Calculated properties

Within PBE+D3(BJ), a sheet of TiSnSe4 (space group C2/m) (2 layers) is found to have a density of electronic states g(E) within roughly 0.2 eV on either side of the Fermi level of 0.217 states/eV per atom.
A sheet of beta-GaS (space group P63/mmc) (2 layers) was studied in HSE06@PBE, where its calculated E_g (direct) equals 3.042 eV. Measurements on bulk GaS (P63/mmc) find a smallest direct gap of 2.92 eV (modulated reflectance at room temperature).
A (100)-oriented surface of Cs₂Se₃ (space group #36) (4.1 Å film) was studied in PBE0@PBE, where its calculated E_g (direct) equals 3.173 eV.
A neutral Se-on-Sn antisite in a sheet of ZrSnSe4 (36-atom cell) was studied in DFT-PBE (remark: doubtful), where its electron work function equals 5.8 eV.
A (100)-oriented surface of ZrNiSi₂ (space group #31) (7.7 Å film) was studied in DFT-PBEsol, where its electron work function equals 4.1 eV.
Within DFT-PBE, the (10-11) surface of rhombohedral Sb (space group R-3m) (18.0 Å film) is found to have a density of electronic states g(E) within roughly 0.2 eV on either side of the Fermi level of 0.180 states/eV per atom.
InGa₂AlO₆ (space group #8) was studied in DFT-PBE, where its unit cell dimension a equals 12.74 angstrom, its b-axis lattice constant equals 3.139 angstrom, its unit cell dimension c equals 5.962 angstrom, its ρ_calc equals 5.388 g/cm3, its mean nearest-neighbour distance equals 1.873 angstrom and its angle between the a and c axes of the conventional cell equals 102.7 deg.
Within DFT-PBE, a sheet of ZrSe2 is found to have a valence band maximum below the vacuum level of 5.5 eV.
A (100)-oriented surface of LuCoMnSi₂ (space group #119) (3.9 Å film) was studied in DFT-PBE, where its mean nearest-neighbour distance equals 2.414 angstrom, its film thickness t from the outermost nuclear positions equals 3.200 angstrom and its minimum atomic pair distance r_min equals 2.250 angstrom.
Within PET-MAD-S 1.6 (machine-learned potential), a Ga dopant on a Ge site (Ga(Ge)) in GeSiO₄ (space group #65) (under +1.6% of biaxial strain in the (001) plane ({001} on the underlying tetragonal axes), 1 in 4) is found to have a substitution energy of 1.3 eV.
A film with its surfaces parallel to the (110) planes of CoNiAl₂ (about 8 Å thick) was studied in DFT-PBEsol, where its electron work function equals 4.9 eV.
A (010)-oriented surface of CoPt₂Ni₂ (space group #44) (7.2 Å film) was studied in DFT-r2SCAN, where its calculated band gap equals 0.0 eV.
Within MACE-MPA-0+D3(BJ) (machine-learned potential), a (112̄0)-oriented surface of TiSiC₂ (space group #156) (6.5 Å film) is found to have a surface energy of 2.4 J/m2.
A Mo dopant on a W site (Mo(W)) in NbWCN (space group #51) (25% Mo) was studied in DFT-r2SCAN, where its density of electronic states g(E) within roughly 0.4 eV on either side of the Fermi level equals 0.232 states/eV per atom.
A (112̄0)-oriented surface of carborundum (space group #187) (9.3 Å film) was studied in DFT-PBEsol, where its calculated E_g (direct) equals 0.986 eV. Experimentally, bulk SiC (3C, F-43m) has a smallest direct gap of 6.0 eV (298 K).
Within DFT-PBE, a neutral Ba vacancy defect (Vac(Ba)) in orthorhombic barium metatitanate (under -2.4% of biaxial strain in the (001) plane, 30-atom cell) (remark: doubtful: the moment doesn't fit the electron count, so bands are partly filled on this k-mesh) is found to have a M_tot per cell of 1.732 μB and a highest spin moment of any atom of 0.163 μB.
Within DFT-PBEsol, a (110)-oriented surface of rock-salt gadolinium monosulfide (7.8 Å film) (remark: not the ground state) is found to have a mean nearest-neighbour distance of 2.712 angstrom, a film thickness t from the outermost nuclear positions of 5.970 angstrom and a minimum atomic pair distance r_min of 2.658 angstrom.
The (111) surface of Cu2O (space group Pn-3m) (5.0 Å film) was studied in PBE+U, where its calculated band gap equals 1.0 eV. Experimentally, bulk Cu2O (cuprite, Pn-3m) has a band gap of 2.1 eV.
Hf₂Zr₂TiN₅ (space group #166) was studied in DFT-PBEsol, where its ΔE_f equals -2.0 eV per atom.
A (110)-oriented surface of galena (lead monosulfide) (10.4 Å film) was studied in MACE-MPA-0 (machine-learned potential), where its surface energy equals 0.4 J/m2.
Within DFT (LDA), the (111) surface of NiSi2 (space group Fm-3m) (15.5 Å film) is found to have a mean nearest-neighbour distance of 2.304 angstrom, a film thickness t from the outermost nuclear positions of 13.73 angstrom and a minimum atomic pair distance r_min of 2.280 angstrom.
A (112̄0)-oriented surface of Ag₂LiCl₂Br (space group #156) (3.8 Å film) was studied in DFT-HSE06, where its calculated E_g (direct) equals 3.931 eV.
Within r²SCAN+D3(BJ), a Cl dopant on a Se site (Cl(Se)) (site 2 of 5) in Hf₂Sn₂S₃Se₅ (space group #6) (1 in 10) is found to have a unit cell dimension a of 6.550 angstrom, a b-axis lattice constant of 3.733 angstrom, a unit cell dimension c of 12.20 angstrom, a ⟨d_NN⟩ (dopant site, 3-fold coordination) of 2.742 angstrom and a per-atom volume change ΔV/V_0 of 0.098 %.
Within DFT-PBE, a sheet of WS2 is found to have a unit cell dimension a of 3.186 angstrom, a mean nearest-neighbour distance of 2.420 angstrom, a thickness d from the bottommost to the topmost atom of 3.145 angstrom and an average distance d_avg from W to the 6 nearest atoms of 2.420 angstrom.
Within LAK, GeSe2 (space group Fdd2) (remark: doubtful: it includes the strain energy of another functional's geometry) is found to have a ΔE_f of -0.2 eV per atom. Experimentally, GeSe2 (phase not stated) has a formation enthalpy of -90 kJ/mol (298 K).
A Pb dopant on a Sb site (Pb(Sb)) in BiSbSeTe₂ (space group #160) (1 in 7) was studied in DFT-PBE (remark: doubtful: it includes the strain energy of another functional's geometry), where its substitution energy equals -0.1 eV.
Within DFT-PBE, the (100) surface of C54 TiGe2 (space group Fddd) (6.3 Å film) is found to have a mean nearest-neighbour distance of 2.568 angstrom, a film thickness t from the outermost nuclear positions of 5.166 angstrom and a minimum atomic pair distance r_min of 2.532 angstrom.
Within HSE06@PBE, a 2D form of Zr₃Se₂S₄ (space group #2) (2 layers) is found to have an E_vac − E_CBM of 4.8 eV.
A (110)-oriented surface of CsCl-type PdAl (10.9 Å film) was studied in RPBE, where its surface energy equals 1.0 J/m2.
Within DFT-PBE, a neutral Hf vacancy defect (Vac(Hf)) (6-fold site) in HfWN₂ (space group #143) (36-atom cell, from the pure elements) is found to have a defect formation energy of 4.2 eV.
Within DFT-PBEsol, CoRuCuAl (space group #119) is found to have a density of electronic states g(E) within roughly 0.4 eV on either side of the Fermi level of 0.966 states/eV per atom, a spin polarisation of the electronic states near the Fermi level of -22.52 % and a highest spin moment of any atom of 1.218 μB.
A (100)-oriented surface of AgIn (space group #12) (9.6 Å film) was studied in DFT-r2SCAN, where its density of electronic states g(E) within roughly 0.2 eV on either side of the Fermi level equals 0.377 states/eV per atom.